HSE06+D3 run on HgHSO4 in P-1 finished: ΔHf = -1.12 eV atom⁻¹
DFT-r2SCAN run on AgBiSbAs5P8 in Pnma finished: ΔHf = 0.00 eV atom⁻¹
DFT-r2SCAN run on WOsB4 in P-6m2 finished: ΔHf = -0.30 eV atom⁻¹
rev-vdW-DF2 run on NaOH·H2O in Pc finished: ΔHf = -1.23 eV atom⁻¹ [expt.: NaOH(H2O) (Pbca): formation enthalpy -732.7 kJ/mol (298 K)]
DFT-r2SCAN run on Ba2Mg(BO3)2 in R-3m finished: ΔHf = -3.02 eV atom⁻¹
HSE06+D3 run on Si2PS3 in P2/m finished: ΔHf = -0.54 eV atom⁻¹
DFT-r2SCAN run on MgIrSn in F-43m finished: ΔHf = -0.40 eV atom⁻¹
DFT (LDA) run on YBi2O4Cl in P4/mmm finished: ΔHf = -2.34 eV atom⁻¹
DFT-PBE run on anhydrous magnesium chloride (MgCl2) in R-3m finished: ΔHf = -1.91 eV atom⁻¹ [expt.: MgCl2 (CdCl2 type, R-3m): formation enthalpy -642 kJ/mol]
DFT-r2SCAN run on Ca2Y7As6 in P-3m1 finished: ΔHf = -1.42 eV atom⁻¹
DFT-r2SCAN run on Mo3Al2C in P4132 finished: ΔHf = -0.20 eV atom⁻¹
DFT-r2SCAN run on YNiAl4 in Cmcm finished: ΔHf = -0.58 eV atom⁻¹ [expt.: formation enthalpy -327 kJ/mol (high-temperature direct synthesis calorimetry)]
DFT-r2SCAN run on K4OBr2 in C2/m finished: ΔHf = -1.61 eV atom⁻¹
rev-vdW-DF2 run on RbCuO in Cmcm finished: ΔHf = -1.04 eV atom⁻¹
DFT-r2SCAN run on WTeO5 in P21 finished: ΔHf = -1.75 eV atom⁻¹
DFT-r2SCAN run on LiAlSi2O6 in C2/c finished: ΔHf = -3.03 eV atom⁻¹ [expt.: formation enthalpy -730.1 kcal/mol (α spodumene, 298 K)]